1. tetragonal Ca2AsBr (space group I4_1/amd): DFT (PBEsol) formation energy -1.57 eV/atom
2. rhombohedral GaAl3O6 (space group R3): DFT (r2SCAN) formation energy -2.99 eV/atom
3. tetragonal Ga5Te8 (space group P-42m): DFT (r2SCAN) formation energy -0.35 eV/atom
4. KNa2CuO2 (space group I4mm): r²SCAN+rVV10 formation energy -1.25 eV/atom
5. trigonal V6O2N (space group P-31m): DFT (r2SCAN) formation energy -1.29 eV/atom
6. Zn2BeTe3 (space group Imm2): hybrid DFT (HSE06) formation energy -0.56 eV/atom
7. tetragonal PaRhSi3 (space group I4mm): DFT (r2SCAN) formation energy -0.68 eV/atom
8. tetragonal KNi2P2 (space group I4/mmm): DFT (PBE) formation energy -0.52 eV/atom
9. hexagonal LaPtSb (space group P6_3/mmc): DFT (r2SCAN) formation energy -1.33 eV/atom
10. hexagonal DyCo3B2 (space group P6/mmm): DFT (r2SCAN) formation energy -0.42 eV/atom
11. cubic YGa (space group Pm-3m): DFT (r2SCAN) formation energy -0.65 eV/atom; vs experiment: YGa (Cmcm): formation enthalpy -140 kJ/mol (powder, high-temperature direct synthesis calorimetry)
12. hexagonal Y5Si3H (space group P6_3/mcm), spin-restricted: DFT (PBE) formation energy -0.74 eV/atom
13. monoclinic CsCu(OH)2 (space group P2_1/c): r²SCAN+rVV10 formation energy -1.11 eV/atom
14. cubic HoOF (space group P-43m): DFT (r2SCAN) formation energy -4.23 eV/atom; vs experiment: HoOF (R-3m): formation enthalpy -1220 kJ/mol (powder, 298 K, oxide melt drop solution calorimetry)
15. monoclinic NaYMgCl6 (space group C2): r²SCAN+rVV10 formation energy -2.40 eV/atom
16. trigonal PdPtCu (space group P3m1): DFT (r2SCAN) formation energy -0.10 eV/atom
17. monoclinic InIO5 (space group C2/m): HSE06+D3 formation energy -0.54 eV/atom
18. BaCaSi (space group P4/nmm): DFT (PBE) formation energy -0.43 eV/atom
19. Sr3BN3 (space group P4/mmm): DFT (r2SCAN) formation energy -1.11 eV/atom
20. hexagonal Mg2TiO3 (space group P6_3/mmc): DFT (r2SCAN) formation energy -2.88 eV/atom
21. LaAuO2 (space group R-3m): DFT (r2SCAN) formation energy -2.38 eV/atom
22. Li6O(O2)2 (space group P-3m1): DFT (r2SCAN) formation energy -1.56 eV/atom
23. rhombohedral Bi2MgTiO6 (space group R3): DFT (r2SCAN) formation energy -2.25 eV/atom
24. tetragonal CoUTe2 (space group P4/nmm): DFT (r2SCAN) formation energy -0.47 eV/atom
25. FeO2 (space group P42/mnm): DFT (r2SCAN) formation energy -1.42 eV/atom
26. tetragonal Rb6Ba3P4S16 (space group P-42m): r²SCAN+rVV10 formation energy -1.31 eV/atom
27. orthorhombic CaCuAl2 (space group Cmcm): DFT (r2SCAN) formation energy -0.37 eV/atom
28. LaNiBC (space group P4/nmm): DFT (r2SCAN) formation energy -0.40 eV/atom
29. pyrochlore Sm2Hf2O7: DFT (r2SCAN) formation energy -3.83 eV/atom
30. TiCoGa5 (space group P4/mmm): DFT (r2SCAN) formation energy -0.32 eV/atom
31. hexagonal TiV2B6 (space group P6/mmm): DFT (r2SCAN) formation energy -0.88 eV/atom
32. hexagonal LiBa2IrP (space group P6_3/mmc): DFT (PBE) formation energy -0.30 eV/atom